Simulation summary

At the LDA level, Ir3 Ru1 Sr8 [Pm3̄m, no. 221] shows a mean density of states in a window of roughly ±0.4 eV centred on E_F of 0.721 states/eV per atom.
At the LDA level, Al4P3As [Amm2] shows a bulk elastic modulus of 85 GPa.
At the rSCAN level, Pb1 S1 Sr3 [Pm3̄m, no. 221] shows a volume of 36.7 Å³ per atom.
At the PET-OMAD-S (machine-learned potential) level, Al2 Bi5 Ga3 [I4̄m2, no. 119] (remark: without LO-TO splitting) shows a highest phonon wavenumber at q = 0 (without LO–TO splitting) of 286 cm⁻¹.
At the r²SCAN+rVV10 level, Fe1 Pb1 [P6/mmm, no. 191] shows a mean density of states in a window of roughly ±0.2 eV centred on E_F of 0.561 states/eV per atom, a spin polarization near the Fermi level of -24.83 % and a max. atomic spin moment m_s of 2.834 Bohr magnetons.
At the PBEsol level, As5 B4 Ga1 [Cm, no. 8] shows a hole effective mass m_h* harmonically averaged over directions of 0.240 m0.
According to PET-MAD-S 1.6+D3(BJ) (machine-learned potential), Ba2SSe [P4/mmm] has a volume of 34.3 Å³ per atom.
According to PBEsol, LiIrBiAsO6 [R3] has a conduction-band effective mass of 1.05 m0.
At the HSE06 level, In2 S5 Sn1 [P1, no. 1] (on the lattice of In2SnSe5) shows a theoretical band gap E_g of 2.41 eV.
According to Stillinger-Weber (force field), Cd2 Hg1 Se3 [Cc, no. 9] (-1.5% biaxial strain in the (001) plane) (remark: without LO-TO splitting) has a highest phonon wavenumber at q = 0 (without LO–TO splitting) of 255 cm⁻¹.
According to AFQMC, diamond cubic Si has a volume of 20.1 Å³ per atom. As measured, Si (Fd-3m) has a volume of 20.02 Å³/atom (diffraction).
According to PET-OMAD-S (machine-learned potential), Hg2 S2 Se3 Zn3 [R3m, no. 160] has an elastic modulus C44 of 19.40 GPa, a Voigt-Reuss-Hill Poisson ratio ν_VRH of 0.341, an aggregate compressional wave velocity V_P of 3.733 km s⁻¹, a S-wave velocity of the polycrystalline material of 1.835 km s⁻¹ and a Debye characteristic temperature from elastic data of 214.3 K.
According to SevenNet-l3i5 (machine-learned potential), Cu5 Ti1 [Cmmm, no. 65] has a lowest ω_opt(Γ) (< 0 if imaginary) of 134.6 cm⁻¹.
At the PBEsol level, Ge2 Pb1 Si5 [Pmm2, no. 25] shows a formation energy from the elements of 0.17 eV atom⁻¹.
According to PET-OMat-S (machine-learned potential), NbP2 [C2/m] (remark: without LO-TO splitting) has a highest phonon wavenumber at q = 0 (without LO–TO splitting) of 392 cm⁻¹.
At the HSE06+BSE level, Ge1 Hf1 O4 [P4̄2₁m, no. 113] shows an index of refraction at 589 nm (excitons included) of 2.073.